DFT results

| Crystal | Space group | System | Functional | Remark | Result | measured |
|---|---|---|---|---|---|---|
| Pd₃InSn₂ | P6̄m2, hexagonal | external pressure of 1 GPa | r²SCAN | - | lattice parameter a 5.604 Å; c-axis length 4.484 Å; density 9.143 g/cm3; ⟨dNN⟩ 2.770 Å; shortest Sn–X distance (X in the first shell) 2.762 Å; longest Sn bond length in the first coordination shell 2.802 Å | - |
| Ru₂NiAl₃ | P4/mmm, tetragonal | - | r²SCAN | - | lattice parameter a 2.977 Å; c-axis length 8.683 Å; density 7.376 g/cm3; ⟨dNN⟩ 2.541 Å | - |
| Mg2Pb3S3Se2 | Imm2 | at 8 GPa | HSE06 | - | lattice parameter a 3.880 Å; cell parameter along the b axis 5.629 Å; c-axis length 19.89 Å; density 7.067 g/cm3; ⟨dNN⟩ 2.678 Å; shortest Se–X distance (X in the first shell) 2.749 Å | - |
| LaV2O6 | C2/m | - | PBEsol | - | lattice parameter a 10.73 Å; cell parameter along the b axis 3.807 Å; c-axis length 6.889 Å; density 4.116 g/cm3; ⟨dNN⟩ 1.811 Å; lattice angle β of the conventional cell 105.0 ° | - |
| Zn₄O₃S | I4̄2m, tetragonal | uniaxially strained by -0.8% along [110] | HSE06 | - | lattice parameter a 4.796 Å; c-axis length 9.503 Å; density 5.191 g/cm3; ⟨dNN⟩ 2.035 Å; shortest O–X distance (X in the first shell) 1.993 Å; longest O bond length in the first coordination shell 2.021 Å | - |
| ordered PbS₀.₄Se₀.₂Te₀.₄ | I4mm, tetragonal | external pressure of 1.5 GPa | r²SCAN | - | lattice parameter a 4.382 Å; c-axis length 31.33 Å; density 7.919 g/cm3; ⟨dNN⟩ 2.937 Å; shortest Se–X distance (X in the first shell) 2.888 Å; longest Se bond length in the first coordination shell 3.099 Å | - |
| SnGeSi₄ | Cm, monoclinic | - | r²SCAN | - | lattice parameter a 13.24 Å; cell parameter along the b axis 3.996 Å; c-axis length 5.669 Å; density 3.718 g/cm3; ⟨dNN⟩ 2.394 Å; lattice angle β of the conventional cell 115.2 ° | - |
| SrRuO3 | I4/mcm | at 4.5 GPa | r²SCAN | - | lattice parameter a 5.477 Å; c-axis length 7.942 Å; density 6.598 g/cm3; ⟨dNN⟩ 2.086 Å; shortest Sr–X distance (X in the first shell) 2.539 Å; longest Sr bond length in the first coordination shell 3.031 Å | SrRuO3 (orthorhombic perovskite, Pnma) at ambient pressure: density 6518 kg/m³ |
| W₂TiMoTe₈ | P3m1, trigonal | uniaxially strained by +0.8% along [11̄00] | r2SCAN+rVV10 | - | lattice parameter a 3.611 Å; c-axis length 28.24 Å; density 8.020 g/cm3; ⟨dNN⟩ 2.739 Å; shortest Mo–X distance (X in the first shell) 2.732 Å; longest Mo bond length in the first coordination shell 2.740 Å | - |
| YSc₄Ir₅ | P4/mmm, tetragonal | - | r²SCAN | doubtful: the k-mesh, or the interpolation on it, may be too coarse | lattice parameter a 3.179 Å; c-axis length 17.08 Å; shortest Y–X distance (X in the first shell) 2.966 Å; longest Y bond length in the first coordination shell 3.540 Å | - |
| PdTaF₆ | C2/m, monoclinic | - | r2SCAN+rVV10 | doubtful: two programs disagree under rev-vdW-DF2 | lattice parameter a 7.647 Å | - |
| V₅Ru₄Co | P4/mmm, tetragonal | - | r²SCAN | - | lattice parameter a 2.994 Å; c-axis length 14.77 Å; density 9.009 g/cm3; ⟨dNN⟩ 2.565 Å; shortest Co–X distance (X in the first shell) 2.521 Å; longest Co bond length in the first coordination shell 2.994 Å | - |
| Al₅NAs₂Sb₂ | R3m, rhombohedral | - | r²SCAN | - | lattice parameter a 3.994 Å; c-axis length 49.36 Å; density 3.962 g/cm3; ⟨dNN⟩ 2.343 Å | - |
| Ag2Zn2AlGaTe6 | P1 | - | HSE06 | - | lattice parameter a 7.624 Å; cell parameter along the b axis 7.626 Å; c-axis length 7.685 Å; density 5.523 g/cm3; ⟨dNN⟩ 2.646 Å | - |
| beta-InSe | P63/mmc | at 1 GPa | HSE06+D3 | - | lattice parameter a 3.995 Å; c-axis length 16.75 Å; density 5.559 g/cm3; ⟨dNN⟩ 2.627 Å; shortest Se–X distance (X in the first shell) 2.627 Å; longest Se bond length in the first coordination shell 2.627 Å | InSe (hexagonal, P63/mmc) at ambient pressure: density 5.55 g/cm³; InSe (β, P63/mmc) at ambient pressure: a = 4, c = 16.62 Å (exfoliated flakes, X-ray diffraction) |
| CoPt2Cu2Al | Fmm2 | at 6 GPa | PBEsol | - | lattice parameter a 4.625 Å; cell parameter along the b axis 7.695 Å; c-axis length 8.724 Å; density 12.90 g/cm3; ⟨dNN⟩ 2.385 Å; shortest Pt–X distance (X in the first shell) 2.530 Å | - |
| NaBaVF6 | P312 | - | HSE06 | - | lattice parameter a 5.638 Å; c-axis length 5.419 Å; density 3.621 g/cm3; ⟨dNN⟩ 2.061 Å; shortest F–X distance (X in the first shell) 1.950 Å; longest F bond length in the first coordination shell 1.950 Å | - |
| Co4N | Pm-3m | at 12 GPa | r²SCAN | - | lattice parameter a 3.651 Å; density 8.520 g/cm3; ⟨dNN⟩ 1.977 Å; shortest N–X distance (X in the first shell) 1.826 Å; longest N bond length in the first coordination shell 1.826 Å; (V − V0)/V0 -4.570 % | Co4N (Pm-3m) at ambient pressure: a = 3.738 Å |
| Nb₃Mo₃PbGe | R3, rhombohedral | uniaxially strained by +1% along [0001] | r²SCAN | - | lattice parameter a 7.245 Å; c-axis length 9.012 Å; density 10.29 g/cm3; ⟨dNN⟩ 2.592 Å; shortest Ge–X distance (X in the first shell) 2.846 Å; longest Ge bond length in the first coordination shell 2.875 Å | - |
| Pd₂Pt₄Ge₃ | Amm2, orthorhombic | uniaxially strained by +2% along [010] | r²SCAN | - | lattice parameter a 3.569 Å; cell parameter along the b axis 11.88 Å; c-axis length 6.551 Å; density 14.48 g/cm3; ⟨dNN⟩ 2.496 Å; shortest Ge–X distance (X in the first shell) 2.437 Å | - |
| C6H14N8NiO2 | P21/c | at 8 GPa | r2SCAN+rVV10 | - | lattice parameter a 4.905 Å; cell parameter along the b axis 6.347 Å; c-axis length 13.65 Å; density 2.259 g/cm3; ⟨dNN⟩ 1.162 Å; shortest H–X distance (X in the first shell) 1.011 Å | C6H14N8NiO2 (P21/c): a = 5.438, b = 6.677, c = 15.437 Å (single crystal, 100 K, single-crystal X-ray diffraction, on the paper's own axes) |
| TiRu₂MoN₄ | P3̄m1, trigonal | external pressure of 6 GPa | r²SCAN | - | lattice parameter a 2.866 Å; c-axis length 10.98 Å; density 8.541 g/cm3; ⟨dNN⟩ 2.109 Å; shortest Mo–X distance (X in the first shell) 2.140 Å; longest Mo bond length in the first coordination shell 2.140 Å | - |
| YSc₂InN₄ | Cm, monoclinic | - | r²SCAN | - | lattice parameter a 10.83 Å; cell parameter along the b axis 3.297 Å; c-axis length 5.726 Å; density 5.764 g/cm3; ⟨dNN⟩ 2.272 Å; lattice angle β of the conventional cell 99.71 ° | - |
| MoSbBi | C2/m | - | r2SCAN+rVV10 | - | lattice parameter a 4.578 Å; cell parameter along the b axis 4.578 Å; c-axis length 14.65 Å; density 9.343 g/cm3; ⟨dNN⟩ 2.874 Å; lattice angle β of the conventional cell 98.96 ° | - |